compound; symmetry; system; theory; remark; result; measured
Zr2ZnGe; No. 123; -; PBEsol; -; volume 18.0 Å³ per atom; -
CdHg5Se2Te4; No. 8; at 1 GPa; Stillinger-Weber (force field); -; volume 31.1 Å³ per atom; -
BeHgS2; No. 115; -; LDA; without LO-TO splitting; highest zone-center phonon frequency 543 cm⁻¹; -
Sn2HfTe6; No. 12; -; optB86b-vdW; -; density of states within about 0.2 eV of the Fermi level 0.688 states/eV per atom; -
Ti2SiSb3; No. 115; -; MS2; -; formation energy -0.42 eV per atom; -
Ga4P2AsSb; No. 115; -; r2SCAN; -; "transverse speed of sound in a polycrystal 3.101 km/s; elastic Debye temperature 360.6 K"; -
L12 Pt3In; -; +3.6% uniaxial deformation along [001], cell otherwise fixed; PBEsol; -; "density of states within about 0.2 eV of the Fermi level 0.795 states/eV per atom; mean Fermi velocity 3.725 10⁵ m/s; energy relative to the unstrained cell 18.68 meV/atom; uniaxial stress, positive in tension 9.793 GPa"; -
YGe3; No. 63; +2.4% biaxial (010) strain at constant perpendicular cell length; PBEsol; -; lowest optical phonon at the zone centre (negative if imaginary) 47.44 cm⁻¹; -
Ba2Ag2SeTeCl2; No. 99; -; PBEsol; -; elastic Debye temperature 176.4 K; -
In3Al2GaP5Bi; No. 8; -; PBEsol; -; calculated band gap 0.00 eV; -
MgO; Pm-3m; -; RPA@r2SCAN; -; formation energy -2.26 eV per atom; MgO (periclase, Fm-3m): formation enthalpy = -3.1188 eV/atom
Nb5TiCN5; P3m1; -; PBEsol; -; resistivity at 300 K 25.0 μΩ cm; -
FrRb2TaO4; No. 121; (001) plane strained biaxially by +1%; r2SCAN; -; "lattice constant a 6.896 Å; lattice constant c 8.102 Å; density 5.506 g/cm³; mean distance to the nearest neighbour 2.276 Å; shortest distance from Rb to its first shell of neighbours 2.776 Å; longest distance from Rb to its first shell of neighbours 2.776 Å"; -
ScHfMo4; No. 216; -; PET-OMat-S (machine-learned potential); -; bulk modulus 178 GPa; -
LaScNi4In2; No. 187; fixed LaYNi4In2 cell; LDA; -; density of states within about 0.2 eV of the Fermi level 0.673 states/eV per atom; -
wurtzite ZnTe; P63mc; -; HSE06; -; calculated smallest direct gap 2.281 eV; ZnTe (P63mc): band gap = 2.3 eV (nanostructure, micro-photoluminescence of single nanowires at room temperature)
LiAgPb2I6; No. 146; -; LDA; doubtful: it includes the strain energy of another functional's geometry; formation energy -0.90 eV per atom; -
AlSb; -; -; PBEsol on HSE06 bands+SOC; -; "electron mobility at 300 K (mean over directions) 362.5 cm²/(V s); electron mobility at 300 K (in the strained plane, on average) 362.5 cm²/(V s); electron mobility at 300 K (normal to the strained plane) 362.5 cm²/(V s); hole mobility at 300 K (mean over directions) 501.6 cm²/(V s); hole mobility at 300 K (in the strained plane, on average) 501.6 cm²/(V s); hole mobility at 300 K (normal to the strained plane) 501.6 cm²/(V s)"; electron mobility = 200 cm²/(V s) (298 K), hole mobility = 420 cm²/(V s) (cubic, 300 K)
hcp In; -; -; r2SCAN; -; lowest optical phonon at the zone centre (negative if imaginary) 34.48 cm⁻¹; -
HfTi5Mo2Ga4; No. 12; -; r2SCAN+SOC; -; formation energy -0.46 eV per atom; -
Ti5MoSi2; No. 115; -; PET-MAD-S 1.6 (machine-learned potential); without LO-TO splitting; highest zone-center phonon frequency 317 cm⁻¹; -
Al5P2As3; C2; -; PET-MAD-S 1.6 (machine-learned potential); -; volume 21.9 Å³ per atom; -
HfZr2TiN2; Pm; -; r2SCAN+SOC; -; formation energy -1.37 eV per atom; -
NiSi; No. 59; +1.12% shear, axes [001] and [010]; r2SCAN; without LO-TO splitting; highest zone-center phonon frequency 422 cm⁻¹; NiSi (Pnma): highest zone-centre phonon = 398 cm⁻¹ (film, Raman scattering at room temperature)